We ran LDA on ZnCd3Te4 (space group P-43m) and found that its energy of formation is -0.2 eV/atom.

When the (100) surface of In2AlSb3 (space group I-4m2) (4.5 Å film) is calculated with PBEsol, the mean distance to the nearest neighbour is 2.709 Å, the distance between the film's outermost nuclei is 3.532 Å and the shortest distance between two atoms is 2.618 Å.

When Si3Ge (space group P-4m2) is calculated with PBE, the volume is 21 Å³/atom.

We ran MS2 on the point defect Ga(Al)× in AlGa3P4 (space group P3m1) (calculated in a cell of 32 atoms) and found that its calculated widest gap near the Fermi level is 1.813 eV and its calculated gap between filled and empty levels is 1.813 eV.

When the point defect Cu(Ni) in Ni2CoRuSi8 (space group Cmmm) (site fraction 1/4) is calculated with r2SCAN (remark: doubtful: it includes the strain energy of another functional's geometry), the substitution energy is 1.5 eV.

When SnTaBa2O6 (space group Fm-3m) is calculated with WC (remark: doubtful: the cell and its end members may not have kept one structure), the energy of mixing from BaSnO3 and BaTaO3 in the Pm-3m structure is 24.14 meV/atom.

We ran WC on a (001) slab of Mo2Ta (space group Cmcm) (4.5-Å-thick slab) (remark: doubtful: it includes the strain energy of another functional's geometry) and found that its surface energy is 3.1 J/m2.

When ZrSiC2 (space group P6_3mc) is calculated with PBEsol, the calculated widest gap near the Fermi level is 0.645 eV and the calculated gap between filled and empty levels is 0.645 eV.

When a (010) slab of Al3GaN4 (space group Cm) (4.7-Å-thick slab) is calculated with HSE06@PBE, the calculated band gap is 3.1 eV. In the lab, Al3GaN4 (alloy, P63mc) shows a band gap of 5.2 eV (film, doped, 295 K, photoluminescence).

We ran PBEsol on Sc6YGa3N10 (space group Amm2) and found that its volume is 11 Å³/atom.

When Al2CTe (space group R3m) is calculated with PBE+D3(BJ), the calculated gap between filled and empty levels is 0.000 eV.

We ran r2SCAN on the point defect Be(Al) in Al2GaAs3 (space group Cm) (site fraction 1/10) and found that its lattice constant a is 6.907 Å, its lattice constant b is 11.96 Å, its lattice constant c is 3.984 Å, its mean distance from the doped site to its 4 nearest neighbours is 2.291 Å and its change in volume per atom is -1.755 %.

When W2InCuO8 (space group C2/c) is calculated with r2SCAN (remark: doubtful: it includes the strain energy of another functional's geometry), the energy of formation is -2.0 eV/atom.

When a (001) slab of NaCl-type MgSe (5.4-Å-thick slab) is calculated with HSE06@PBE, the electron affinity is 2.8 eV.

We ran r2SCAN on Sc3In2N5 (space group C2/m) and found that its mean electron mass is 0.52 m_e.

When Mo3VTe2S6 (space group Pm) is calculated with r2SCAN+D3(BJ), the mean distance from Te to its 3 nearest neighbours is 2.816 Å and the mean distance from S to its 3 nearest neighbours is 2.392 Å.

We ran PBEsol+U on a neutral Ba interstitial in BaTiSi3O9 (space group P-6c2) (28-atom cell) (remark: doubtful: a missing or small moment may come from starting with too little spin, or none) and found that its net spin moment of the cell is 0.000 μB and its largest spin moment on one atom is 0.000 μB.

We ran PBE on a (110) slab of GeSiC2 (space group I-42d) (7.9 Å film with H-terminated surfaces) and found that its distance between the film's outermost nuclei other than H is 6.360 Å and its shortest distance between two atoms other than H is 1.872 Å.

When the (001) surface of RuNiGe2 (space group P21/m) (12.6 Å film) is calculated with PBEsol, the work function is 4.6 eV.

We ran HSEsol on the (010) surface of InSe (space group Pnnm) (22.2 Å film) and found that its calculated band gap is 0.0 eV. Experimentally, bulk InSe (phase not stated) has a band gap of 1.3 eV (298 K, direct, bulk).

When zinc-blende SiGe is calculated with SevenNet-l3i5 (machine-learned potential), the shear modulus (Hill average) is 39.84 GPa, the Young's modulus (Hill average) is 102.3 GPa, the energy of mixing from Si and Ge in the Fd-3m structure is 23.45 meV/atom, the Poisson's ratio (Hill average) is 0.284, the longitudinal speed of sound in a polycrystal is 5.881 km/s and the transverse speed of sound in a polycrystal is 3.228 km/s.

We ran SevenNet-l3i5 (machine-learned potential) on inverse Heusler Mn2RuSi (space group F-43m) and found that its volume is 12 Å³/atom.

We ran PBE on an atomically thin sheet of SnZrSe4 (space group P2/m) (1 ML) and found that its density of states within about 0.2 eV of the Fermi level is 0.222 states/eV per atom.

When the point defect V(Hf)× in β-HfNCl (calculated in a cell of 24 atoms) is calculated with LDA, the net spin moment of the cell is 2 μB and the largest spin moment on one atom is 0.388 μB.

When Au2Ni3 (space group R-3m) is calculated with PBEsol, the volume is 13 Å³/atom.

When a (110) slab of alpha-CsCl (5.6-Å-thick slab) is calculated with RPBE, the electron affinity is 0.9 eV.

When a neutral Pd-on-Pt antisite (site 1 of 4) in Pt3PdSi2 (space group Amm2) (36-atom cell) is calculated with PBEsol, the density of states within about 0.4 eV of the Fermi level is 0.192 states/eV per atom.

When the point defect Cl(I) in Th2SbO2I (space group P4mm) (site fraction 1/4) is calculated with PBEsol, the substitution energy is -0.9 eV.

We ran PBEsol on a (11-20) slab of B2NP (space group R3m) (5.8-Å-thick slab) and found that its ionization energy is 5.4 eV.

When a (100) slab of alpha-cristobalite SiO2 (space group P4_12_12) (10.1-Å-thick slab) is calculated with r2SCAN, the surface energy is 2.2 J/m2. In experiments on SiO2 (amorphous), the mean surface energy is 0.259 J/m² (296 K, surface enthalpy, dried precipitated silica gel, heat of solution calorimetry).

We ran HSE03 on a (010) slab of Hf2Y2O7 (space group C2/m) (14.1-Å-thick slab) and found that its electron affinity is 1.7 eV.

We ran PBEsol on the point defect Cl(S) (site 1 of 2) in Ag3CsS2 (space group C2/m) (Cl doping level: 8.33%) and found that its lattice constant a is 15.76 Å, its lattice constant b is 4.228 Å, its lattice constant c is 9.042 Å, its mean distance from the doped site to its 4 nearest neighbours is 2.906 Å and its change in volume per atom is 0.594 %.